DFT results

* Mn2CoGa (F-43m, #216), under biaxial strain of +1.2% in the (001) plane: rSCAN total magnetic moment per atom 1.99 μ_B/atom [observed: unstrained Mn2CoGa (F-43m): saturation moment per atom = 0.505 μB (polycrystal, SQUID magnetometry at 5 K in 5 T)]
* Cd3S2Se (C2, #5): BEEF-vdW calculated energy gap 0.48 eV
* SrMnCoP2 (I-4m2, #119), in the unit cell of SrMnIrP2: PET-OMat-S (machine-learned potential) wavenumber of the lowest-lying optical phonon at the Brillouin zone centre (negative if imaginary) 93.32 cm^-1
* Fr4Br3I (Cmmm, #65): PET-MAD-S 1.6 (machine-learned potential) (remark: doubtful: it relaxed to a cell whose proportions differ from the given one's by over 8%) E_f -1.90 eV atom⁻¹
* Ca2CdZnSe2S2 (C2, #5): DFT-HSE06 wavenumber of the lowest-lying optical phonon at the Brillouin zone centre (negative if imaginary) 60.22 cm^-1
* SiN2 (Pa-3), -2.4% biaxial strain in the (001) plane: HSE06+BSE refractive index at 589 nm including excitonic effects 2.318
* Zn2InNO2 (Cmc2_1, #36): MACE-MPA-0 (machine-learned potential) bulk modulus K 104 GPa
* AuSnSb2 (Cmmm): DFT-HSE06 mean atomic volume 25.6 Å³ per atom